DFT results

Ta3TiC3 (space group R3m)
functional: DFT (PBE)
remark: doubtful: it includes the strain energy of another functional's geometry
formation energy: -0.69 eV/atom

β-trisilicon tetranitride
functional: DFT (r2SCAN)
remark: doubtful: it includes the strain energy of another functional's geometry
formation energy: -1.33 eV/atom
experiment: formation enthalpy -828 kJ/mol, or -1.226 eV/atom (powder, 298.15 K, fluorine combustion calorimetry)

MgSnBi2 (space group R3m)
functional: AM05
remark: doubtful: it includes the strain energy of another functional's geometry
formation energy: 0.06 eV/atom

Cd5S2Se2Te (space group I-4m2)
functional: DFT (PBE)
remark: doubtful: it includes the strain energy of another functional's geometry
formation energy: -0.56 eV/atom

zirconium orthogermanate (space group I4_1/a)
functional: DFT (PBE)
remark: doubtful: it includes the strain energy of another functional's geometry
formation energy: -2.62 eV/atom

MoW2HfN4 (space group Pm)
functional: rVV10
remark: doubtful: it includes the strain energy of another functional's geometry
formation energy: -0.58 eV/atom

Ge4TeSe3, two-dimensional crystal
functional: DFT (PBE)
formation energy: -0.15 eV/atom

GaTlSeTe (space group P3m1)
functional: DFT (LDA)
remark: doubtful: it includes the strain energy of another functional's geometry
formation energy: -0.20 eV/atom

antiperovskite InLa3N (space group Pm-3m)
functional: r2SCAN+rVV10
formation energy: -1.10 eV/atom

SnSi2Ge3 (space group P3m1)
functional: DFT (LDA)
remark: doubtful: it includes the strain energy of another functional's geometry
formation energy: 0.11 eV/atom

zincblende boron nitride
functional: DFT (PBEsol)
remark: doubtful: it includes the strain energy of another functional's geometry
formation energy: -1.38 eV/atom
experiment: formation enthalpy -266.1 kJ/mol (cubic (c-BN), 298 K)

Nb2PdS6, two-dimensional crystal
functional: DFT (PBE)
formation energy: -0.85 eV/atom

ZnAgCa (space group C2/m)
functional: DFT (PBEsol)
formation energy: -0.30 eV/atom

Sr5Sb3O12 (space group P-1)
functional: DFT (PBE)
formation energy: -2.23 eV/atom

Sn2Ge2Te5Se3, sheet
functional: r2SCAN+D3(BJ)
remark: doubtful: it includes the strain energy of another functional's geometry
formation energy: 0.00 eV/atom

3R-niobium(IV) sulfide (space group R3m)
functional: DFT (LDA)
remark: doubtful: it includes the strain energy of another functional's geometry
formation energy: -1.23 eV/atom
experiment: NbS2 (phase not stated): formation enthalpy -356 kJ/mol (298.15 K)